Benchmark for C7H5NO5Sr (P-1)

Volume. Calculations give 9.9 Å³/atom with r2SCAN+rVV10. Measurements give 10.21 Å³/atom (293 K, diffraction).